Calculated properties

When ZnN6 (space group P21/c) (+1.5% biaxial strain parallel to (100)) is calculated with HSE06+D3(BJ), the calculated direct gap Eg,dir is 5.349 eV.
When MgZrIrGa (space group F-43m) is calculated with HSEsol, the calculated direct gap Eg,dir is 1.790 eV.
When half-Heusler LiCdAs is calculated with r²SCAN, the calculated direct gap Eg,dir is 0.410 eV.
We ran DD-r2SCANH+SOC on Ba2ZrPtO6 (space group Fm-3m) and found that its calculated direct gap Eg,dir is 3.606 eV.
We ran vdW-DF-cx on MgLa2TiO6 (space group C2/m) (uniaxially strained by -1.2% along [001]) and found that its calculated direct gap Eg,dir is 3.438 eV.
We ran mBEEF on SrHgC2O6 (space group R-3) and found that its calculated direct gap Eg,dir is 3.215 eV.
When LaSi2NbO8 (space group I-4m2) is calculated with r²SCAN, the calculated direct gap Eg,dir is 2.749 eV.
We ran DD-r2SCANH on AlInO2 (space group I4mm) (+2% uniaxial strain along [110]) and found that its calculated direct gap Eg,dir is 4.275 eV.
We ran HSE on RbPN2 (space group Fd-3m) and found that its calculated direct gap Eg,dir is 4.365 eV.
We ran HSE on NaTlSSe (space group I212121) and found that its calculated direct gap Eg,dir is 1.757 eV.
We ran HSE on Ca2AuAs (space group Fm-3m) and found that its calculated direct gap Eg,dir is 0.331 eV.
We ran HSE on InGa3As2Sb2 (space group Amm2) and found that its calculated direct gap Eg,dir is 0.291 eV.
When Mo2SSe2Te (space group Pm) (-1% biaxial strain parallel to (001)) is calculated with r2SCAN+D3(BJ), the calculated direct gap Eg,dir is 1.397 eV.
We ran r2SCAN+rVV10 on RbIn4I5 (space group I4/m) (+1.5% biaxial strain parallel to (001)) and found that its calculated direct gap Eg,dir is 1.897 eV.
When HfZrGe2O8 (space group I-4m2) is calculated with ωB97X, the calculated direct gap Eg,dir is 11.53 eV.
We ran HSE06+D3 on Al2S2ClBr (space group Cm) and found that its calculated direct gap Eg,dir is 4.491 eV.
When monoclinic Ba2BiTaO6 is calculated with LDA, the calculated direct gap Eg,dir is 2.438 eV. In experiments on Ba2BiTaO6 (R-3), the band gap is 3.2 eV (film, 40 nm, optical absorption).
When CsLaO2 (space group P63/mmc) is calculated with HSE, the calculated direct gap Eg,dir is 4.294 eV.
We ran HSE on hexagonal beta-CuCNS and found that its calculated direct gap Eg,dir is 3.613 eV. In the lab, CuCNS (rhombohedral beta-CuCNS, R3m) shows a smallest direct gap of 3.84 eV (film, UV-vis absorption).
We ran r²SCAN on orthorhombic perovskite LaScO3 (uniaxially strained by -1.2% along [010]) and found that its calculated direct gap Eg,dir is 4.472 eV. As measured, unstrained LaScO3 (Pnma) has a band gap of 6.0 eV (onset of optical conductivity).
We ran HISS on Au2Bi2O2SSe (space group P4mm) and found that its calculated direct gap Eg,dir is 1.587 eV.
When BaB2HfO6 (space group R-3) is calculated with r2SCANh, the calculated direct gap Eg,dir is 6.337 eV.
We ran HSE on SiC (space group P42/mnm) (-1.6% biaxial strain parallel to (001)) and found that its calculated direct gap Eg,dir is 3.497 eV. Experimentally, unstrained SiC (3C, F-43m) has a smallest direct gap of 6.0 eV (298 K).
We ran HSE on Rb2AgIrCl6 (space group I4/m) and found that its calculated direct gap Eg,dir is 2.526 eV, its Hill-averaged shear modulus GH is 6.14 GPa, its Young's modulus (Voigt–Reuss–Hill average) is 17.14 GPa, its C11 is 44.26 GPa, its C12 is 21.63 GPa and its C13 is 23.59 GPa.